[r2SCAN meta-GGA] B1 Bi1 Sc3 [Pm3̄m]: cell volume per atom = 20.4 A^3/atom
[r2SCAN+U] Ag1 Ce1 Cl6 [P2₁/c]: enthalpy of formation = -1.49 eV/atom
[r2SCAN meta-GGA] bcc Fe(110) surface [Im3̄m]: E_vac − EF = 4.87 eV; vs expt.: work function = 5.12 eV ((110) face)
[r2SCAN+rVV10] As5 Ga1 Sn3 [P3m1]: enthalpy of formation = -0.14 eV/atom
[r2SCAN meta-GGA] Al2 O3 [C2/m]: cell volume per atom = 10.7 A^3/atom; vs expt.: volume = 9.37 Å³/atom (diffraction)
[r2SCAN meta-GGA] tetragonal Na3SbS4 [P-421c], (101) surface: specific surface energy = 0.25 J/m²
[r2SCAN meta-GGA] Ag3 Al1 Ge2 [P6₃/mmc]: ρ = 7.88 g/cc, energy above the convex hull of competing phases = 223 meV atom⁻¹, cohesive energy = 3.15 eV/atom, total DOS at the Fermi energy = 0.32 per eV per atom
[r2SCAN meta-GGA] BiOF [P42/m]: calculated Eg (direct) = 3.54 eV; vs expt.: BiOF (matlockite (PbFCl) type, P4/nmm): band gap = 3.6 eV
[r2SCAN+rVV10] Ag1 Bi1 O4 Ru1 [P1̄]: net magnetization = 0.02 μB/atom
[r2SCAN meta-GGA] BaMg2Te3 [Cc]: cell volume per atom = 36.2 A^3/atom
[r2SCAN meta-GGA] In1 O5 Ru1 Sr1 [P2₁/c]: enthalpy of formation = -1.86 eV/atom
[r2SCAN meta-GGA] B1 Er1 Ni4 [P6/mmm] (remark: 4f moments left out): net magnetization = 0.00 μB/atom; vs expt.: saturation moment per atom = 1.07 μB (at 9 T)
[r2SCAN+rVV10] FePdSnGeS4 [P21/c], no spin: calculated Eg (direct) = 0.42 eV
[DFT (PBEsol)] Cr6 Ge3 Sb2 Si1 Ti6 [P6̄]: largest local moment = 0.91 Bohr magnetons, magnetic polarization J = 0.22 T, absolute value of the spin polarization at EF = 63 %, energy gain of the FM state over the most stable alternative spin configuration = 14 meV per magnetic atom
[r2SCAN meta-GGA] perovskite InCrO₃: ρ = 6.81 g/cc, energy above the convex hull of competing phases = 44 meV atom⁻¹, cohesive energy = 4.98 eV/atom
[r2SCAN+rVV10] CuPt3CrS5 [P-1]: enthalpy of formation = -0.57 eV/atom